First-principles data

## NaCl-type thorium monocarbide
PBE results
lattice parameter a: 5.351 Å
experiment: a = 5.34 Å (fcc)

## CaTa$_{4}$O$_{11}$ [P6$_{3}$22, hexagonal], on the r2SCAN structure
PBE0 results
calculated E$_{gap}$: 5.9 eV
experiment: band gap = 4.5 eV (optical transmission)

## BaSnS$_{2}$ [P2$_{1}$/c, monoclinic]
revPBE results
calculated E$_{g}$ (direct): 1.70 eV
experiment: band gap = 2.4 eV (monoclinic)

## beta-MnS [F-43m]
SCAN results
remark: in its own antiferromagnetic order
magnetic moment: 0.0 μ_B/atom